| Formula | Space group | Case | observed | Theory | Remark | Result |
|---|---|---|---|---|---|---|
| ScBN$_2$ | R3m, no. 160 | - | - | DFT (PBEsol) | doubtful | unit cell dimension c 15.39 angstrom |
| Fe$_2$YB$_2$ | I4/mmm, no. 139 | under biaxial strain of -3% in the (100) plane | unstrained Fe2YB2 (I4/mmm): a = 3.546, c = 9.555 Å | DFT (PBE) | - | unit cell dimension c 9.149 angstrom; ρ$_{calc}$ 6.299 g/cc; ⟨d$_{NN}$⟩ 2.151 angstrom; shortest Fe–neighbor distance in the first coordination shell 1.973 angstrom; first-shell Fe bond distance (max.) 2.024 angstrom; lattice strain perpendicular to the (100) planes 1.483 % |
| InF$_3$ | R$\bar{3}$c, no. 167 | - | a = 5.419, c = 14.43 Å (VF3 type), density 4.39 g/cm³ (hexagonal, 298 K) | DFT (PBEsol) | - | unit cell dimension c 14.44 angstrom; ρ$_{calc}$ 4.685 g/cc; ⟨d$_{NN}$⟩ 2.073 angstrom |
| beta-Cu$_2$BaS$_2$ | - | ε_[100] = -1%, uniaxial | Cu2BaS2 (I4/mmm): a = 3.907, c = 12.648 Å (film, grazing-incidence X-ray diffraction) | DFT (PBEsol) | - | unit cell dimension c 12.46 angstrom; ρ$_{calc}$ 5.997 g/cc; ⟨d$_{NN}$⟩ 2.528 angstrom; shortest S–neighbor distance in the first coordination shell 2.358 angstrom; first-shell S bond distance (max.) 2.367 angstrom; mean strain normal to the load axis 0.237 % |
| Sb2Te3 | R-3m | -0.75% uniaxial strain along [11-20] | unstrained Sb2Te3 (hexagonal, R-3m): a = 4.25, c = 30.48 Å; unstrained Sb2Te3 (rhombohedral, R-3m): density 6.5 g/cm³ | PBE+D3(BJ) | - | unit cell dimension c 29.90 angstrom; ρ$_{calc}$ 6.630 g/cc; ⟨d$_{NN}$⟩ 3.031 angstrom; shortest Sb–neighbor distance in the first coordination shell 3.002 angstrom; first-shell Sb bond distance (max.) 3.150 angstrom; mean strain normal to the load axis 0.254 % |
| MoReO$_6$ | P42$_1$2, no. 90 | under biaxial strain of -3% in the (100) plane | - | DFT (PBEsol) | - | unit cell dimension c 7.375 angstrom; ρ$_{calc}$ 6.158 g/cc; ⟨d$_{NN}$⟩ 1.859 angstrom; shortest Re–neighbor distance in the first coordination shell 1.827 angstrom; first-shell Re bond distance (max.) 1.882 angstrom; lattice strain perpendicular to the (100) planes 0.618 % |
| AlRhRu | I4mm, no. 107 | - | - | DFT (PBE) | doubtful | unit cell dimension c 9.936 angstrom |
| TaFeBa$_2$O$_6$ | P4/mmm, no. 123 | ε_[100] = -2.4%, uniaxial | - | DFT (PBE) | not the ground state | unit cell dimension c 8.641 angstrom; ρ$_{calc}$ 7.323 g/cc; ⟨d$_{NN}$⟩ 2.148 angstrom; shortest Ba–neighbor distance in the first coordination shell 2.788 angstrom; first-shell Ba bond distance (max.) 3.099 angstrom; mean strain normal to the load axis 0.774 % |
| orthorhombic tridymite (SiO$_2$) | C222$_1$, no. 20 | ε_[100] = +1.5%, uniaxial | SiO2 (C2221): a = 5.034, b = 8.755, c = 8.212 Å (diffraction, on the paper's own axes) | DFT (PBE) | doubtful | unit cell dimension c 8.442 angstrom |
| TaNbC2 | P-6m2 | +0.75% biaxial strain in the (10-10) plane | - | DFT (PBEsol) | - | unit cell dimension c 5.753 angstrom; ρ$_{calc}$ 10.81 g/cc; ⟨d$_{NN}$⟩ 2.259 angstrom; shortest C–neighbor distance in the first coordination shell 2.258 angstrom; first-shell C bond distance (max.) 2.269 angstrom; lattice strain perpendicular to the (10$\bar{1}$0) planes -0.450 % |
| FeHfGe | P$\bar{6}$2m, no. 189 | under biaxial strain of -2% in the (10$\bar{1}$0) plane | unstrained FeHfGe (ZrNiAl type, P-62m): a = 6.558, c = 3.721 Å (X-ray diffraction) | DFT (PBEsol) | - | unit cell dimension c 3.611 angstrom; ρ$_{calc}$ 11.81 g/cc; ⟨d$_{NN}$⟩ 2.485 angstrom; shortest Fe–neighbor distance in the first coordination shell 2.362 angstrom; first-shell Fe bond distance (max.) 2.973 angstrom; lattice strain perpendicular to the (10$\bar{1}$0) planes 1.896 % |
| ThGeSe | I4/mmm | +1.2% uniaxial strain along [100] | unstrained ThGeSe (P4/nmm): density 8.91 g/cm³ (from X-ray cell) | r2SCAN meta-GGA | - | unit cell dimension c 17.57 angstrom; ρ$_{calc}$ 8.707 g/cc; ⟨d$_{NN}$⟩ 2.992 angstrom; shortest Th–neighbor distance in the first coordination shell 3.046 angstrom; first-shell Th bond distance (max.) 3.148 angstrom; mean strain normal to the load axis -0.308 % |